DFT results

| Crystal | Symmetry | System | Theory | Remark | Result | expt. |
|---|---|---|---|---|---|---|
| TiSi2O6 | C222 | -0.75% biaxial strain in the (001) plane | r2SCAN | doubtful | CBM effective mass 3.71 m₀ | - |
| Ni2PdTiSi4 | Pm | - | LDA | - | DOS near EF (about ±0.2 eV) 0.469 states/eV per atom | - |
| Ti2SiGeN4O2 | P1 | - | PBEsol | - | average volume per atom 14.8 Å³ per atom | - |
| AlTaHfC | P-3m1 | - | PBE | doubtful: it includes the strain energy of another functional's geometry | enthalpy of formation -0.64 eV/atom | - |
| ZnCdCl4 | - | 2D sheet, both in-plane lattice constants changed by +2% | HSE06@PBE | - | theoretical E_gap 5.29 eV | - |
| AlN | - | +1.6% equibiaxial strain in (10-10), other strain components zero | PBE+D3(BJ) | - | theoretical E_gap 4.00 eV | unstrained AlN (wurtzite, P63mc): band gap 6.2 eV (298 K) |
| PtCo2Ir | I-4m2 | biaxially strained by -0.5% in the (100) plane | PBEsol | - | average volume per atom 12.5 Å³ per atom | - |
| Ga2NbTi | Pmmm | -2.25% equibiaxial strain in (001), other strain components zero | LDA | - | DOS near EF (about ±0.2 eV) 0.460 states/eV per atom; mean Fermi velocity ⟨vF⟩ 4.969 10⁵ m/s; total energy per atom referenced to zero strain 19.68 meV per atom; average in-plane stress (tensile positive) -9.281 GPa | - |
| anatase (TiO2) | - | biaxially strained by +3% in the (001) plane | r²SCAN0 | - | theoretical E_gap 4.43 eV | unstrained TiO2 (anatase, I41/amd): band gap 3.2 eV |
| Si11C | Cm | sheared by +3% between the [010] and [001] axes | r2SCAN | - | theoretical E_gap 0.00 eV | - |
| Cu2Al2S3Se | C2 | - | PET-OMat-S (machine-learned potential) | - | G_VRH 33.62 GPa; modulus of elasticity (Hill average) 88.05 GPa | - |
| AuBr | P42/ncm | -1.2% biaxial strain in the (001) plane | PBE+D3(BJ) | - | average volume per atom 27.0 Å³ per atom | unstrained AuBr (P42/ncm): volume 28.02 Å³/atom (diffraction) |
| Hf2Ta3N5 | R-3m | - | optB88-vdW | - | DOS near EF (about ±0.2 eV) 0.403 states/eV per atom | - |
| Ge3SiO8 | P2/m | biaxially strained by +1.6% in the (010) plane | PET-OMAD-S (machine-learned potential) | - | average volume per atom 9.2 Å³ per atom | - |
| AlScN2 | P-4m2 | - | HSE06 | - | theoretical min. direct gap 4.191 eV | - |
| Ge3Si3N8 | P-6 | biaxially strained by +1.5% in the (0001) plane | PBEsol | doubtful | direction-averaged hole mass mh (harmonic mean) 2.542 m₀ | - |